* Co3Si2 (10-11) (P-3m1), 8.0 Å film: PBEsol density of electronic states g(E) within roughly 0.2 eV on either side of the Fermi level 0.924 states/eV per atom, spin polarisation in the vicinity of the Fermi level -45.55 %, largest on-site spin moment 1.054 Bohr magnetons
* ScAu4Zn3 (P4/mmm), neutral Sc-on-Au antisite, 32-atom cell, from the pure elements: r2SCAN+SOC (remark: doubtful: it includes the strain energy of another functional's geometry) formation enthalpy -0.23 eV
* Mg4Au2In (10-11) (R-3m), 7.9 Å film: r²SCAN mean nearest-neighbor separation 2.700 angstrom, geometric slab thickness excluding atomic radii 6.973 angstrom, shortest interatomic distance 2.631 angstrom
* YScN2 (Pmm2), C_{N} center (site 6 of 8), 1 in 16: r²SCAN M_tot per cell 1 Bohr magnetons, largest on-site spin moment 0.558 Bohr magnetons
* TaNb4Si3 (100) (I4/mcm), 10.0 Å film: r2SCAN+SOC (remark: doubtful: it includes the strain energy of another functional's geometry) E_surf 2.66 J m-2
* delafossite silver indium oxide (R-3m), Hf_{Ag} center, 1 in 7: r²SCAN (remark: doubtful: the run may have ended in a false, metastable or unconverged electronic or spin state) M_tot per cell 0.493 Bohr magnetons
* Ga2BP3 (P3m1), (11-20) surface, 5.4 Å film: HSE06 conduction band minimum below the vacuum level 5.06 eV
* Ga3BN2P2 (P3m1), neutral V_{N} center (next to 4 Ga), 32-atom cell: PBEsol density of electronic states g(E) within roughly 0.4 eV on either side of the Fermi level 0.130 states/eV per atom
* Rh5InAl4 (110) (P4/mmm), 8.4 Å film: vdW-DF3-opt2 density of electronic states g(E) within roughly 0.2 eV on either side of the Fermi level 0.461 states/eV per atom
* Ba2LaTaO6 (R-3), neutral La_{Ba} center, 30-atom cell: LDA (remark: doubtful) M_tot per cell 0.000 Bohr magnetons, largest on-site spin moment 0.000 Bohr magnetons
* Sr3In2Sn2 (100) (Immm), 11.4 Å film: PBEsol E_surf 0.81 J m-2
* Ba3SiO5 (I4/mcm), Bi substituting for Ba (10-fold site), 1 in 12: r2SCAN+D3(BJ)-ATM (remark: doubtful: differences from other cells or methods may come from unequal k-meshes, smearings or other settings) largest on-site spin moment 0.141 Bohr magnetons
* SrLaCuTe3 (P-1), neutral Cu_{La} center, 36-atom cell: PBEsol (remark: doubtful: the moment doesn't fit the electron count, so bands are partly filled on this k-mesh) M_tot per cell 0.844 Bohr magnetons, largest on-site spin moment 0.140 Bohr magnetons
* silicon carbide (P3m1), N_{C} center (site 5 of 5), 1 in 20: r²SCAN unit-cell parameter a 3.075 angstrom, c-axis length 12.56 angstrom, average distance from the impurity site to the 4 nearest atoms 1.919 angstrom, ΔV_atom/V_atom -0.488 %
* rubidium calcium fluoride (101) (P4/mbm), 14.5 Å film: r2SCAN+D3(BJ)-ATM E_surf 0.81 J m-2
* ilmenite-type calcium stannate: PBEsol cell volume per atom 13.3 Å3/atom; vs measured: volume = 13.29 Å³/atom (diffraction)
* Yb2GdIn3 (P-3m1): r²SCAN (remark: 4f moments left out) density of electronic states g(E) within roughly 0.4 eV on either side of the Fermi level 0.466 states/eV per atom, spin polarisation in the vicinity of the Fermi level 1.83 %, largest on-site spin moment 6.888 Bohr magnetons
* Pb8Te (001) (I4/mmm), 10.0 Å film: r²SCAN mean nearest-neighbor separation 3.300 angstrom, geometric slab thickness excluding atomic radii 7.682 angstrom, shortest interatomic distance 3.198 angstrom
* zinc-blende boron phosphide, Fe_{B} center, 1 in 27: LDA theoretical max. energy gap near EF 0.210 eV, theoretical energy of the lowest unoccupied state relative to the highest occupied state 0.000 eV; vs measured: undoped BP (F-43m): band gap = 2.0 eV (300 K)
* Ag2HgBr4 (I-42m), (101) surface, 16.1 Å film: r²SCAN E_surf 0.11 J m-2
* Ba3ScFe2O9 (P-3m1): PBEsol+DMFT maximum long-time d-shell magnetic moment in the paramagnetic phase 3.414 Bohr magnetons, instantaneous d-shell moment (maximum over sites) 3.620 Bohr magnetons
* InGaAsSb (P3m1), Pb substituting for In, 1 in 9: HSE06 theoretical energy of the lowest unoccupied state relative to the highest occupied state 0.000 eV
* Hf2ZrTi3In2 (Fmmm): vdW-DF-cx density of electronic states g(E) within roughly 0.4 eV on either side of the Fermi level 1.143 states/eV per atom
* AuAg4In7 (Amm2), neutral Au_{i} center, 24-atom cell: PBEsol density of electronic states g(E) within roughly 0.4 eV on either side of the Fermi level 0.347 states/eV per atom